| formula | symmetry | system | theory | remark | result | expt. |
|---|---|---|---|---|---|---|
| tetragonal GaAlSe5 | I-4 | - | DFT-r2SCAN | - | theoretical band gap 1.95 eV | - |
| BaCa2S3 | P-3m1 | - | DFT-PBEsol | - | elastic constant C13 37.49 GPa; elastic constant C33 95.20 GPa; elastic constant C44 43.36 GPa; Poisson's ratio (Hill average) 0.243; longitudinal speed of sound in a polycrystal 5.409 km/s; transverse speed of sound in a polycrystal 3.152 km/s | - |
| rhombohedral AlGa3InP5 | R3m | on the lattice of InGa3AlAs5 | optPBE-vdW | - | theoretical smallest direct gap 0.204 eV | - |
| trigonal GaB2N2P | P3m1 | on the lattice of AlB2N2P | HISS | doubtful | density of states within about 0.4 eV of the Fermi level 0.077 states/eV per atom | - |
| rhombohedral Pb4S6SeTe | R3m | - | DFT-HSE06 | - | theoretical band gap 0.00 eV | - |
| MoPt2 | Immm | -3% uniaxial strain along [010] | optB88-vdW | without LO-TO splitting | highest zone-center phonon frequency 186 cm⁻¹ | - |
| monoclinic AlGa2SbAs2 | Cm | - | evGW0@r2SCAN | - | theoretical smallest direct gap 1.707 eV | - |
| tetragonal PbSnZn2Sb4 | I-4 | - | DFT-r2SCAN | - | lowest optical phonon at the zone centre (negative if imaginary) 42.75 cm⁻¹ | - |
| KNaCa2Cl2Br4 | Amm2 | - | DFT-HSE06 | - | theoretical smallest direct gap 5.660 eV | - |
| La4Pt3O8 | I4/mmm | on the lattice of La4Ni3O8 | DFT-HSE06 | - | theoretical band gap 0.00 eV | - |
| rhombohedral Pb2SeTe | R-3m | - | HSEsol | - | theoretical smallest direct gap 0.807 eV | PbSe0.5Te0.5 (alloy, Fm-3m): band gap = 0.3 eV (300 K, optical gap) |
| tetragonal Ag4NaBr5 | I4/mmm | +1.6% biaxial strain in the (001) plane | DD-RSH-CAM | - | theoretical smallest direct gap 4.548 eV | - |
| pyrochlore Hf2Lu2O7 | Fd-3m | - | DFT-r2SCAN | - | volume 12.6 Å³ per atom | - |
| monoclinic In4Se5S | Cm | -1.2% uniaxial strain along [010] | rVV10 | - | energy relative to the unstrained cell 0.898 meV/atom; uniaxial stress, positive in tension -0.917 GPa | - |
| tetragonal PbCaF4 | P4/mmm | - | DFT-HSE06 | - | volume 15.6 Å³ per atom | - |
| orthorhombic B5As2Sb3 | Imm2 | - | GAM | - | volume 16.2 Å³ per atom | - |
| orthorhombic AuCsS | Cmcm | - | DFT-HSE06 | - | formation energy -0.85 eV per atom | - |
| trigonal SiSn | P3m1 | +2.4% biaxial strain in the (10-10) plane | GFN1-xTB (tight binding) | - | volume 27.6 Å³ per atom | - |
| FeSi-type AlPt | - | - | DFT-PBEsol | - | lowest optical phonon at the zone centre (negative if imaginary) 98.58 cm⁻¹ | - |
| tetragonal AcCsF4 | P4/mmm | - | WC | - | mean electron effective mass 0.50 electron masses | - |
| tetragonal Sr4SbBiO | I4mm | - | DFT-PBEsol | - | volume 30.4 Å³ per atom | - |
| tetragonal Al4P2AsSb | P-4m2 | - | DFT-PBEsol | - | volume 23.0 Å³ per atom | - |
| orthorhombic ZnPtTi4 | Cmmm | on the lattice of Hf4PtZn | PET-OMAD-S (machine-learned potential) | - | lowest optical phonon at the zone centre (negative if imaginary) -42.38 cm⁻¹ | - |
| trigonal RhCdTlBr6 | P312 | - | PET-MAD-S 1.6 (machine-learned potential) | - | elastic constant C44 6.86 GPa; Poisson's ratio (Hill average) 0.338; longitudinal speed of sound in a polycrystal 2.303 km/s; transverse speed of sound in a polycrystal 1.139 km/s; elastic Debye temperature 118.5 K | - |